Simulation summary

When Co (Fm-3m) is calculated with PBEsol, the elastic modulus C12 is 190.3 GPa, the elastic modulus C44 is 168.2 GPa, the max. atomic spin moment m_s is 1.669 Bohr magnetons, the Poisson's ratio ν_H in the Hill approximation is 0.285, the polycrystalline longitudinal elastic wave velocity v_l is 6.477 km s⁻¹ and the transverse wave speed c_T in a polycrystalline solid is 3.549 km s⁻¹. When it is measured, the C12 is 160 GPa (298 K), the C44 is 92 GPa (298 K) and the Poisson's ratio is 0.337 (β (fcc), 298 K). When Co (P63/mmc) is measured, the longitudinal speed of sound is 5.88 km/s (293 K) and the transverse speed of sound is 3.04 km/s (polycrystal). When Co (cubic close-packed (fcc), nanocrystalline, Fm-3m) is measured, the ordered moment is 1.8 μB (film, 21.6 nm, for Co, 300 K, SQUID magnetometry). We ran r2SCAN on nickel and found that its elastic modulus C12 is 171.5 GPa, its elastic modulus C44 is 148.1 GPa and its max. atomic spin moment m_s is 0.825 Bohr magnetons. Measurements on Ni (Fm-3m) find a C12 of 150 GPa (fcc, single crystal, 300 K), a C44 of 118.5 GPa (298 K) and an ordered moment of 0.6 μB (for Ni, reduced to saturation at 0 K). We ran PBE on Fe2CoGa (P4/mmm) and found that its elastic modulus C12 is 180.3 GPa, its elastic modulus C13 is 140.9 GPa, its elastic modulus C33 is 249.4 GPa, its elastic modulus C44 is 98.93 GPa, its max. atomic spin moment m_s is 2.476 Bohr magnetons and its Poisson's ratio ν_H in the Hill approximation is 0.341. We ran PBE on bcc Fe (Im-3m) and found that its elastic modulus C12 is 152.7 GPa, its elastic modulus C44 is 94.97 GPa and its max. atomic spin moment m_s is 2.271 Bohr magnetons. Experimentally, it has a C12 of 141 GPa (α, single crystal), a C44 of 118 GPa (cubic, single crystal, 298 K, adiabatic) and an ordered moment of 2.2 μB (for Fe, polarized neutron diffraction).